Task: estimate the rev-vdW-DF2 result for Hf3PtS7Se in P3m1.
Answer: B_0 41 GPa

Task: estimate the DFT-HSE06 result for orthorhombic Tl2PdF3I in Amm2, #38.
Answer: calculated lowest direct bandgap 2.050 eV

Q: What does DFT-r2SCAN give for triclinic CuMnO2 in P-1, #2 (+1% [100] uniaxial strain)?
A: The V/N is 11.5 A^3/atom.
As measured, unstrained CuMnO2 (C2/m) has a volume of 11.38 Å³/atom (diffraction).

Q: What does DFT (LDA) give for hexagonal BrI in P6_3/mmc, #194 (remark: doubtful: it includes the strain energy of another functional's geometry)?
A: The ΔE relative to Cmcm is 379.4 meV atom⁻¹.

Task: estimate the DFT-r2SCAN result for TlFeSe2 in C2/m (-3% uniaxial strain along [010]) (remark: not the ground state; doubtful).
Answer: distance from Tl to its farthest first-shell neighbor 3.420 angstrom and average transverse strain 1.011 %

Q: What does DFT-PBEsol give for trigonal RbMgCrF6 in P312, #149 (remark: without LO-TO splitting)?
A: The maximum zone-center phonon frequency (no LO-TO splitting) is 545 cm-1.

Q: What does MACE-MPA-0 (machine-learned potential) give for trigonal Ta2Co8NiGa in P3m1, #156?
A: The Hill shear modulus is 64.38 GPa, the E_VRH is 174.6 GPa, the C11 is 304.2 GPa, the C12 is 161.1 GPa, the C13 is 145.0 GPa and the C33 is 309.5 GPa.

Q: What does r2SCAN+rVV10 give for MoPt2S6 in C2/m?
A: The formation energy per atom is -0.52 eV per atom.